compound; space group; case; experiment; functional; average volume per atom [Å3/atom]
SnGe3O6; R3; -; -; LDA; 14
InN; No. 216; -; InN (P63mc): volume 15.39 Å³/atom (diffraction); LDA; 15
SrNiGeN; P4/nmm; -; -; r²SCAN; 16
Al2TaHf3C2; No. 156; -; -; SOGGA; 16
Zn4Cd3Se7; No. 160; -; -; r²SCAN; 25
Li5PS; No. 123; -; -; r²SCAN; 14
BeSnSe2; No. 186; -; -; LDA; 22
V2NbHfN4; No. 156; -; -; GGA-PBEsol; 10
YScIn2N4; I-4m2; +4.5% biaxial strain in the (001) plane; -; MS0; 14
Y3InS; Pm-3m; -; -; GGA-PBEsol; 26
Pd2LaCaAs2; No. 164; +2.4% uniaxial strain along [11-20]; -; r2SCAN+D3(BJ); 22
InTlK2Cl8; No. 82; -; -; r²SCAN; 30
SnCd4Se2Te3; No. 160; -; -; HISS; 26
Rb2LaScS4; P2/m; -; -; r²SCAN; 28
Cu3ZrSc2; No. 123; -; -; r²SCAN; 17
Rb2HgSe; Fm-3m; -; -; vdW-DF; 36
Co2CuAl; I4/mmm; -; -; OFR2; 11
GaCaH5; No. 4; +1% biaxial strain in the (001) plane; -; r2SCAN+D3(BJ); 10
AgRb2F5; No. 123; -; -; r²SCAN; 20
NbTaHf2Si2; No. 71; -; -; HSE; 18
LaSbO4; I41/a; -; -; r²SCAN; 14
BeRbCl3; No. 36; +0.8% uniaxial strain along [001]; -; PET-OMat-S (machine-learned potential); 29
VLa2MgO6; No. 148; -; -; GGA-PBEsol; 12
TiWSi3C5; No. 156; -1.6% uniaxial strain along [11-20]; -; HISS; 11